Crystal; Space group; System; Method; Remark; Result; experiment
alpha-Ti; P63/mmc; +1.6% biaxial strain in the (0001) plane; DFT (PBEsol); -; "lattice constant a 2.949 angstrom; cell length c 4.525 angstrom; mass density 4.665 g/cm3; mean nearest-neighbour distance 2.832 angstrom; minimum first-shell distance around Ti 2.832 angstrom; largest Ti–ligand distance in the first coordination shell 2.949 angstrom"; "unstrained Ti (P63/mmc): density 4.5 g/cm³ (298 K); unstrained Ti (hcp, P63/mmc): a = 2.95, c = 4.68 Å (298 K)"
L11 PtCu; -; at a pressure of 15 GPa; DFT (PBEsol); -; "lattice constant a 2.657 angstrom; cell length c 12.43 angstrom; mass density 16.95 g/cm3; mean nearest-neighbour distance 2.577 angstrom; minimum first-shell distance around Pt 2.577 angstrom; largest Pt–ligand distance in the first coordination shell 2.657 angstrom"; "PtCu (hongshiite, R-3m) at ambient pressure: density 15.63 g/cm³; PtCu (L1_1 (rhombohedral, ordered), R-3m) at ambient pressure: a = 2.7, c = 12.9 Å"
β-Sn; -; at a pressure of 3 GPa; DFT (PBEsol); -; "lattice constant a 5.736 angstrom; cell length c 3.114 angstrom; mass density 7.694 g/cm3; mean nearest-neighbour distance 2.972 angstrom; minimum first-shell distance around Sn 2.972 angstrom; largest Sn–ligand distance in the first coordination shell 3.114 angstrom"; "Sn (body-centred tetragonal, I41/amd) at ambient pressure: a = 5.83 Å (298 K); Sn (β (white), I41/amd) at ambient pressure: density 7290 kg/m³ (293 K)"
LiAg₂Al; Fm3̄m; -; DFT (PBEsol); -; "lattice constant a 6.237 angstrom; mass density 6.834 g/cm3; mean nearest-neighbour distance 2.701 angstrom"; a = 6.316 Å (diffraction)
MoSi2-type Ti₂Pd; -; ε_biax = +0.75% in the (001) plane; DFT (PBEsol); -; "lattice constant a 3.111 angstrom; cell length c 9.696 angstrom; mass density 7.156 g/cm3; mean nearest-neighbour distance 2.715 angstrom; minimum first-shell distance around Pd 2.715 angstrom; largest Pd–ligand distance in the first coordination shell 2.715 angstrom"; unstrained Ti2Pd (C11b, I4/mmm): a = 3.09, c = 10.084 Å
BN; Fmm2; -0.5% biaxial strain in the (010) plane; rev-vdW-DF2; -; "lattice constant a 2.501 angstrom; unit-cell parameter b 6.595 angstrom; cell length c 4.326 angstrom; mass density 2.310 g/cm3; mean nearest-neighbour distance 1.443 angstrom; minimum first-shell distance around N 1.443 angstrom"; unstrained BN (cubic, F-43m): density 3.49 g/cm³ (polycrystal, compact pressed at 2440 C, no residual graphitic BN, water immersion)
AlB₂N₂P; I4̄m2; ε_biax = -2.4% in the (001) plane; DFT (PBEsol); -; "lattice constant a 2.898 angstrom; cell length c 12.87 angstrom; mass density 3.305 g/cm3; mean nearest-neighbour distance 1.742 angstrom; minimum first-shell distance around Al 1.855 angstrom; largest Al–ligand distance in the first coordination shell 1.855 angstrom"; -
Y₂C; R3̄m; at a pressure of 4.5 GPa; DFT (PBEsol); -; "lattice constant a 3.501 angstrom; cell length c 17.73 angstrom; mass density 5.026 g/cm3; mean nearest-neighbour distance 2.422 angstrom; minimum first-shell distance around C 2.422 angstrom; largest C–ligand distance in the first coordination shell 2.422 angstrom"; Y2C (R-3m) at ambient pressure: a = 3.625, c = 17.964 Å (diffraction)
B₂PSb; R3m; ε_biax = +2% in the (0001) plane; DFT (PBEsol); -; "lattice constant a 3.521 angstrom; cell length c 16.91 angstrom; mass density 4.784 g/cm3; mean nearest-neighbour distance 2.045 angstrom; minimum first-shell distance around P 1.932 angstrom; largest P–ligand distance in the first coordination shell 2.118 angstrom"; -
AlBN₂; P4̄m2; -; DFT (PBEsol); -; "lattice constant a 2.793 angstrom; cell length c 8.226 angstrom; mass density 3.405 g/cm3; mean nearest-neighbour distance 1.711 angstrom"; -
zinc-blende AlP; F4̄3m; at a pressure of 8 GPa; DFT (PBEsol); -; "lattice constant a 5.326 angstrom; mass density 2.547 g/cm3; mean nearest-neighbour distance 2.306 angstrom; minimum first-shell distance around Al 2.306 angstrom; largest Al–ligand distance in the first coordination shell 2.306 angstrom; ΔV/V -7.543 %"; "AlP (F-43m) at ambient pressure: density 2.42 g/cm³; AlP (zincblende, F-43m) at ambient pressure: a = 5.463 Å (300 K)"
Ba₂N; R3̄m; -; r2SCAN meta-GGA; -; "lattice constant a 4.013 angstrom; cell length c 22.95 angstrom; mass density 4.492 g/cm3; mean nearest-neighbour distance 2.754 angstrom; minimum first-shell distance around N 2.754 angstrom; largest N–ligand distance in the first coordination shell 2.754 angstrom"; a = 4.029, c = 22.425 Å (293 K)
SrGaGeH; P3m1; ε_biax = +1.5% in the (0001) plane; DFT (PBEsol); -; "lattice constant a 4.261 angstrom; cell length c 4.810 angstrom; mass density 5.072 g/cm3; mean nearest-neighbour distance 2.125 angstrom; minimum first-shell distance around H 1.743 angstrom; largest H–ligand distance in the first coordination shell 1.743 angstrom"; -
B₆O; R3̄m; -; DFT (PBEsol); -; "lattice constant a 5.370 angstrom; cell length c 12.26 angstrom; mass density 2.631 g/cm3; mean nearest-neighbour distance 1.575 angstrom"; a = 5.37, c = 12.31 Å (rhombohedral, hexagonal axes), density 2.601 g/cm³
InGaNAs; Pmm2; -; DFT (PBEsol); -; "lattice constant a 3.537 angstrom; unit-cell parameter b 3.851 angstrom; cell length c 5.453 angstrom; mass density 6.114 g/cm3; mean nearest-neighbour distance 2.174 angstrom"; -
InGaN2; P3m1; -3% biaxial strain in the (0001) plane; DFT (PBEsol); -; "lattice constant a 3.250 angstrom; cell length c 5.592 angstrom; mass density 6.899 g/cm3; mean nearest-neighbour distance 1.971 angstrom; minimum first-shell distance around In 2.079 angstrom; largest In–ligand distance in the first coordination shell 2.151 angstrom"; -
2H delafossite CuInO₂; -; at a pressure of 4 GPa; DFT (PBEsol); -; "lattice constant a 3.264 angstrom; cell length c 11.51 angstrom; mass density 6.574 g/cm3; mean nearest-neighbour distance 1.901 angstrom; minimum first-shell distance around Cu 1.813 angstrom; largest Cu–ligand distance in the first coordination shell 1.813 angstrom"; -
KNa₂CuO₂; I4mm; at a pressure of 12 GPa; r2SCAN meta-GGA; -; "lattice constant a 4.341 angstrom; cell length c 8.668 angstrom; mass density 3.671 g/cm3; mean nearest-neighbour distance 2.042 angstrom; minimum first-shell distance around O 1.753 angstrom; largest O–ligand distance in the first coordination shell 1.753 angstrom"; -
stishovite (SiO2); P42/mnm; at 2 GPa; DFT (PBEsol); -; "lattice constant a 4.185 angstrom; cell length c 2.676 angstrom; mass density 4.258 g/cm3; mean nearest-neighbour distance 1.764 angstrom; minimum first-shell distance around Si 1.764 angstrom; largest Si–ligand distance in the first coordination shell 1.810 angstrom"; "SiO2 (P42/mnm) at ambient pressure: a = 4.18, c = 2.667 Å (diffraction); SiO2 (stishovite, P42/mnm) at ambient pressure: density 4.29 g/cm³ (from X-ray cell)"
wurtzite AlN; P6₃mc; uniaxially strained by +2% along [112̄0]; DFT (PBEsol); -; "lattice constant a 3.116 angstrom; cell length c 4.967 angstrom; mass density 3.218 g/cm3; mean nearest-neighbour distance 1.895 angstrom; minimum first-shell distance around N 1.895 angstrom; largest N–ligand distance in the first coordination shell 1.907 angstrom"; "unstrained AlN (P63mc): a = 3.112, c = 4.98 Å; unstrained AlN (wurtzite, P63mc): density 3.25 g/cm³ (300 K)"
BaPd; Cmcm; -; DFT (PBEsol); doubtful; lattice constant a 4.353 angstrom; -
cubic CdF₂; -; -; DFT (PBEsol); -; "lattice constant a 5.393 angstrom; mass density 6.369 g/cm3; mean nearest-neighbour distance 2.335 angstrom; minimum first-shell distance around Cd 2.335 angstrom; largest Cd–ligand distance in the first coordination shell 2.335 angstrom"; a = 5.388 Å, density 6.33 g/cm³ (298 K)
antifluorite Na₂Se; -; -; DFT (PBEsol); -; "lattice constant a 6.762 angstrom; mass density 2.685 g/cm3; mean nearest-neighbour distance 2.928 angstrom; minimum first-shell distance around Se 2.928 angstrom; largest Se–ligand distance in the first coordination shell 2.928 angstrom"; a = 6.81 Å (fluorite, X-ray diffraction), density 2.625 g/cm³ (C1)
LaRu₂P₂; I4/mmm; -; DFT (PBEsol); -; "lattice constant a 4.015 angstrom; cell length c 10.58 angstrom; mass density 7.844 g/cm3; mean nearest-neighbour distance 2.495 angstrom"; a = 4.025, c = 10.662 Å (ThCr2Si2-type tetragonal, powder X-ray diffraction)
PtS; P42/mmc; -; DFT (PBEsol); -; "lattice constant a 3.470 angstrom; cell length c 6.066 angstrom; mass density 10.32 g/cm3; mean nearest-neighbour distance 2.305 angstrom; minimum first-shell distance around S 2.305 angstrom; largest S–ligand distance in the first coordination shell 2.305 angstrom"; a = 3.47, c = 6.11 Å (cooperite, tetragonal), density 10.25 g/cm³ (tetragonal, 298 K)
orthorhombic FeS₂; -; uniaxially strained by -1.5% along [001]; DFT (PBEsol); -; "lattice constant a 4.397 angstrom; unit-cell parameter b 5.345 angstrom; cell length c 3.296 angstrom; mass density 5.143 g/cm3; mean nearest-neighbour distance 2.196 angstrom; minimum first-shell distance around Fe 2.196 angstrom"; "FeS2 (marcasite, Pnnm): a = 4.447, b = 5.429, c = 3.385 Å (single crystal, 160 K, Pnnm setting, single-crystal X-ray diffraction, on the paper's own axes); unstrained FeS2 (marcasite, Pnnm): density 4.89 g/cm³ (from specific gravity)"
rock-salt BaTe; Fm-3m; -; DFT (PBEsol); -; "lattice constant a 6.943 angstrom; mass density 5.258 g/cm3; mean nearest-neighbour distance 3.471 angstrom"; a = 6.99 Å (rock-salt, 298 K), density 5.13 g/cm³ (298 K)
Ti₂NbVN₄; Cmmm; -; r2SCAN meta-GGA; -; "lattice constant a 5.995 angstrom; unit-cell parameter b 8.512 angstrom; cell length c 3.007 angstrom; mass density 6.397 g/cm3; mean nearest-neighbour distance 2.104 angstrom"; -
zinc-blende BP; F4̄3m; uniaxially strained by -0.75% along [111]; DFT (PBEsol); -; "lattice constant a 4.509 angstrom; mass density 3.028 g/cm3; mean nearest-neighbour distance 1.946 angstrom; minimum first-shell distance around P 1.946 angstrom; largest P–ligand distance in the first coordination shell 1.955 angstrom; ⟨ε⊥⟩ 0.072 %"; "unstrained BP (sphalerite, F-43m): density 2.9 g/cm³ (low-temperature form); unstrained BP (zinc blende, F-43m): a = 4.537 Å"
rock-salt TaC; Fm3̄m; at a pressure of 10 GPa; DFT (PBEsol); -; "lattice constant a 4.400 angstrom; mass density 15.05 g/cm3; mean nearest-neighbour distance 2.200 angstrom; minimum first-shell distance around Ta 2.200 angstrom; largest Ta–ligand distance in the first coordination shell 2.200 angstrom; ΔV/V -2.711 %"; "TaC (cubic, Fm-3m) at ambient pressure: density 14.5 g/cm³ (293 K); TaC (fcc, Fm-3m) at ambient pressure: a = 4.465 Å"
AgIn3; P-3m1; -; DFT (PBEsol); -; "lattice constant a 3.266 angstrom; cell length c 9.960 angstrom; mass density 8.162 g/cm3; mean nearest-neighbour distance 3.020 angstrom"; -
beta-Li3N; P63/mmc; +3% uniaxial strain along [1-100]; DFT (PBEsol); -; "lattice constant a 3.593 angstrom; cell length c 6.262 angstrom; mass density 1.689 g/cm3; mean nearest-neighbour distance 2.040 angstrom; minimum first-shell distance around N 2.040 angstrom; largest N–ligand distance in the first coordination shell 2.435 angstrom"; "unstrained Li3N (P63/mmc): a = 3.552, c = 6.31 Å (experimental value quoted from Beister et al. 1988); unstrained Li3N (hexagonal, P6/mmm): density 1.27 g/cm³ (298 K)"